According to HSE06, LaAuTe2 (Pnnm) has a calculated band-gap energy of 2.00 eV.
At the PET-OMAD-S (machine-learned potential) level, Mg4GaSn5 (P4/mmm) (+3% uniaxial strain along [110]) shows a strain-induced change in total energy of 0.973 meV per atom and a σ_uniaxial (tensile > 0) of 0.491 GPa.
According to HSE06, BaTeF6 (C2) has a calculated lowest direct bandgap of 6.039 eV.
According to PBEsol+DMFT, Ti6Y2N (P-3m1) (at 4.5 GPa) has a largest long-lived d-shell local moment in the paramagnetic state of 0.162 μ_B, a largest instantaneous d-shell moment m_inst of 1.633 μ_B and a quasiparticle mass enhancement of 1.215.
According to r2SCAN+rVV10, SiSbTe3 (Cm) (Cm order with 63% unlike pairs) has an average DOS within approximately ±0.4 eV of the Fermi level of 0.346 states/eV per atom and an energy measured from that of the Cm ordering with an unlike-pair fraction of 33% of -8.538 meV per atom.
According to MACE-MPA-0 (machine-learned potential), Fe4MnGa5 (P4/mmm) has a formation energy per atom of -0.08 eV atom⁻¹.
According to PBEsol, Ti2FeIr2PdTl2 (P-4m2) (on the lattice of Ti2FeIr2PdAl2) has a net magnetization of 0.08 Bohr magnetons per atom.
According to PET-OMat-S (machine-learned potential), HfCoNi4 (F-43m) has a V/N of 12.4 Å³ per atom.
According to LDA, Zr2Co3NiSi4 (P-4m2) (remark: without LO-TO splitting) has a highest optical phonon frequency at Γ of 515 1/cm.
At the rev-vdW-DF2 level, ordered GaSe0.5S0.5 (R3m) (+1% biaxial strain in the (0001) plane) (remark: without LO-TO splitting) shows a highest optical phonon frequency at Γ of 320 1/cm. Experiment gives unstrained GaSe0.5S0.5 (alloy, layered hexagonal, P63/mmc) a highest zone-centre phonon of 340 cm⁻¹ (Raman spectroscopy).
At the Stillinger-Weber (force field) level, ordered Hg0.2Zn0.4Cd0.4S0.2Te0.8 (P1) (P1 order with 56% unlike pairs) shows a bulk modulus of 54 GPa.
At the PBEsol+DMFT level, Sr3NbFe2S9 (P-3m1) shows a calculated band-gap energy of 0.00 eV.